First-principles data

Compound & Symmetry & Case & experimental value & Functional & Result \\
\hline
CdHgBr4 & - & sheet & - & r2SCAN & theoretical lowest direct bandgap 2.682 eV \\
Al$_{12}$ScTi$_3$ & P4mm & - & - & r2SCAN & ΔH$_f$ -0.4 eV per atom \\
Se$_2$Zr & P4$_2$/nmc & - & Se2Zr (P-3m1): smallest direct gap 1.61 eV & LDA & theoretical lowest direct bandgap 0.349 eV \\
LaN$_4$Sc$_3$ & Cmmm & Imma configuration, 42% heteroatomic pairs & - & PBEsol & theoretical energy gap 0.0 eV \\